Calculated properties

Compound & Symmetry & System & Theory & Average volume per atom [Å^3/atom] & measured \\
\hline
BPH₃F₅ & No. 160 & - & r2SCAN+D4 & 11.0 & - \\
CaGa2Se4 & I422 & - & r2SCAN+rVV10 & 24.8 & CaGa2Se4 (Fddd): volume = 25.00 Å³/atom (diffraction) \\
Lu₂HgS₄ & No. 227 & - & r2SCAN & 24.3 & - \\
CsCl·2H2O & P4mm & - & r2SCAN+rVV10 & 14.9 & - \\
K₆U₂Mo₄O₂₁ & No. 2 & - & r2SCAN+rVV10 & 17.6 & volume = 18.02 Å³/atom (diffraction) \\
BiHgS2Cl & C2/m & - & vdW-DF3-opt2 & 29.3 & - \\
Si₄B₂₈O₂₉S₁₄ & No. 143 & - & r2SCAN+rVV10 & 12.5 & - \\
Sm₃Ir₂Si₂ & No. 63 & - & r2SCAN & 20.8 & volume = 20.58 Å³/atom (diffraction) \\
Cs₇NaSi₈ & No. 205 & - & r2SCAN & 38.9 & - \\
BaTcCoAs₂ & No. 119 & - & PBEsol & 20.1 & - \\
Y₄Th₃O₁₂ & No. 2 & - & r2SCAN & 15.2 & - \\
RbMoN₂ & No. 166 & spin-paired calculation & PBE & 13.9 & - \\
AlPuO₂(OH)₄·2H₂O & No. 5 & - & r2SCAN+rVV10 & 7.8 & - \\
Co3Fe2F15 & P-1 & - & r2SCAN+U & 14.4 & - \\
KAuO₂ (potassium aurate) & No. 63 & - & PBE & 21.5 & KAuO2 (Pmmm): volume = 15.75 Å³/atom (diffraction) \\
Cs₂Cr₇O₁₆ & No. 111 & - & r2SCAN & 19.7 & - \\
K2U3O10 & I4/mmm & - & r2SCAN+U & 14.9 & - \\
CaCr₂Te₄ & No. 74 & - & r2SCAN & 28.6 & - \\
HfCo₃ & No. 221 & - & r2SCAN & 12.7 & - \\
KCu₂TaS₄ & No. 40 & - & r2SCAN+rVV10 & 22.9 & - \\
La₂GaGe₂ & No. 63 & - & r2SCAN & 25.0 & - \\
TiTe₂ (titanium ditelluride) & No. 166 & - & r2SCAN+rVV10 & 28.3 & TiTe2 (P-3m1): volume = 26.76 Å³/atom (diffraction) \\
SiHF₃ (trifluorosilane) & No. 14 & - & r2SCAN+D4 & 13.8 & - \\
RhAs₃ (rhodium triarsenide) & No. 204 & - & r2SCAN & 19.2 & volume = 18.86 Å³/atom (diffraction) \\